When tetragonal BrPtTe (P42/mmc, No. 131) is calculated with r²SCAN+rVV10, the volume is 27 Å³ per atom.
When orthorhombic Ba2O4Th (Pbam, No. 55) is calculated with HSE06 hybrid DFT, the calculated least direct gap is 4.70 eV.
When monoclinic Hg3SSe3Tl2 (C2, No. 5) is calculated with r²SCAN+rVV10, the density is 8.68 g/cm³, the energy above competing phases is 1 meV/atom and the cohesive energy is 2.34 eV/atom.
We ran r2SCAN meta-GGA on EuPdSb (Pnma) and found that its shear modulus is 37 GPa and its Young's modulus is 95 GPa.
We ran HSE06 hybrid DFT on tetragonal GeO (P4/nmm, No. 129) and found that its magnetic moment is 0.0 μB per atom.
We ran r2SCAN meta-GGA on orthorhombic Cu3La4O12Re (Pmmn, No. 59) (remark: the magnetic order is undecided) and found that its largest atomic moment is 0.44 μB, its magnetisation is 0.08 T and its lead of parallel spins over the best other order is 0.0 meV per magnetic atom.
Experimentally, Nb2O5 (B, C2/c) has a density of 5.29 g/cm³ (X-ray). Experimentally, Nb2O5 (phase not stated) has a cohesive energy of 6.79 eV per atom. When B-Nb2O5 (non-spin-polarized) is calculated with DFT (PBE), the density is 5.06 g/cm³ and the cohesive energy is 6.87 eV/atom.
When tetragonal CoOs3Ti8 (P4/mmm, No. 123) is calculated with r2SCAN meta-GGA (remark: the magnetic order is undecided), the largest atomic moment is 1.31 μB, the magnetisation is 0.00 T, the size of the spin polarisation at Fermi level is 0.0 % and the lead of parallel spins over the best other order is 0.0 meV per magnetic atom.
We ran r2SCAN meta-GGA on LiTl2AlF6 (P4/mmm) and found that its formation energy is -2.9 eV per atom.
When SmRu2Si2 (I4/mmm) is calculated with DFT (PBE), the volume is 17 Å³ per atom.
We ran DFT (PBE) on Yb2AuSb (Fm-3m) (no spin) and found that its formation energy is -0.9 eV per atom.
When Cs2AgCuCl6 (I4/mmm) is calculated with HSEsol, the volume is 27 Å³ per atom.
When hexagonal Hf3Si3W2 (P63/mcm, No. 193) is calculated with DFT (PBE), the volume is 17 Å³ per atom.
When tetragonal Cl7CrTa (P42/mmc, No. 131) is calculated with r²SCAN+rVV10, the spin polarisation of a current along its best direction is 0.0 %, the largest altermagnetic splitting is 0.00 eV, the mean altermagnetic splitting is 0.000 eV and the lead of the best altermagnetic order over the best other is -83.1 meV per magnetic atom.
When cubic AlSi (F-43m, No. 216) is calculated with r2SCAN meta-GGA, the volume is 23 Å³ per atom.
As measured, B2Co2O5 (P-1) has a volume of 9.05 Å³/atom (diffraction). When triclinic B2Co2O5 (P-1, No. 2) is calculated with r²SCAN+U+rVV10, the volume is 10 Å³ per atom.